First-principles data

When TiHfLaKO6 (F-43m) is calculated with DFT-PBEsol (remark: doubtful), the hole eff. mass (directional harmonic avg.) is 1.281 m_e. When CsCl-type RhY is calculated with PET-OMat-S (machine-learned potential), the bulk modulus B0 is 107 GPa. When Ga4TeSe2S (P3m1) (-3.6% biaxial strain in the (0001) plane, other dimensions held) is calculated with DFT (LDA) (remark: doubtful: the gap is so narrow that the bands may be crossed or inverted), the calculated Eg^dir is 0.544 eV. We ran DFT-r2SCAN on Li2CdPb (Fm-3m) (on the lattice of Li2MgPb) and found that its density of states N(E) averaged over approximately EF ± 0.2 eV is 0.318 states/eV per atom and its Fermi-surface average of vF is 10.48 10⁵ m/s. When gamma-Si3N4 (Fd-3m) is calculated with PBE+D3(BJ), the average volume per atom is 8.3 Å³/atom. When Si3N4 (P63/m) is measured, the volume is 10.42 Å³/atom (diffraction). When LaGeGa (I-4m2) is calculated with MACE-MPA-0 (machine-learned potential), the enthalpy of formation is -0.76 eV per atom. We ran Stillinger-Weber (force field) on Hg4ZnS5 (I-4m2) and found that its min. optical phonon freq. at Γ (imag. as negative) is 35.29 cm-1. We ran DFT (LDA) on Pb2SSe (R-3m) and found that its bulk modulus B0 is 62 GPa. When Ge2SbAlSe5 (P3m1) (+1.6% biaxial strain in the (0001) plane, other dimensions held) is calculated with vdW-DF-C09, the calculated electronic band gap is 0.51 eV. When ScGe2SbSe5 (P3m1) is calculated with DFT (LDA) (remark: doubtful: it includes the strain energy of another functional's geometry), the enthalpy of formation is -0.59 eV per atom. When Co2C (dicobalt carbide) (Pnnm) (+4.5% shear strain between [001] and [010]) is calculated with DFT-r2SCAN, the density of states N(E) averaged over approximately EF ± 0.2 eV is 0.900 states/eV per atom, the strain energy is 6.096 meV per atom and the shearing stress is 4.845 GPa. When ZnO (zinc oxide) (P63mc) is calculated with DFT-PBE, the average volume per atom is 12.3 Å³/atom. We ran PBE+U on Mn4CdSr3O8 (Pmmm) and found that its average volume per atom is 14.3 Å³/atom. When GeCSi10 (Cm) (+1.12% shear strain between [010] and [001]) is calculated with DFT-r2SCAN, the min. optical phonon freq. at Γ (imag. as negative) is 111.5 cm-1. When Ti2Ag2Rb2PN3 (Fmm2) is calculated with PW91, the average volume per atom is 21.7 Å³/atom. We ran DFT-PBE on HfIn2GeO7 (Cm) (remark: doubtful) and found that its hole eff. mass (directional harmonic avg.) is 2.147 m_e. We ran DFT-PBEsol on Al4Ni3Pt (P4/mmm) and found that its density of states N(E) averaged over approximately EF ± 0.2 eV is 0.414 states/eV per atom. When CuAgZr2Si4 (P-4m2) (+1% uniaxial strain along [110]) is calculated with DFT-PBE, the density of states N(E) averaged over approximately EF ± 0.2 eV is 0.402 states/eV per atom. When CsCl-type thallium iodide is calculated with DFT-PBE, the enthalpy of formation is -0.72 eV per atom. In the lab, TlI (Cmcm) shows a formation enthalpy of -123.8 kJ/mol (298 K). We ran PET-OMAD-S+D3(BJ) (machine-learned potential) on AlInSb2 (P3m1) (-1% biaxial strain in the (0001) plane) and found that its average volume per atom is 30.2 Å³/atom. When Zr5Hf2N7 (C2/m) (C2/m order with 38% unlike pairs) is calculated with DFT-PBEsol, the calculated electronic band gap is 0.00 eV. When SnGeO2S2 (Cmmm) is calculated with DFT (LDA) (remark: doubtful), the density of states N(E) averaged over approximately EF ± 0.2 eV is 0.211 states/eV per atom. We ran rev-vdW-DF2 on Mo2W2SeS7 (Cm) and found that its calculated electronic band gap is 0.74 eV. When CuRhCs4C4 (P-3m1) (+1.5% biaxial strain in the (11-20) plane) is calculated with DFT-PBEsol (remark: doubtful), the hole eff. mass (directional harmonic avg.) is 0.825 m_e.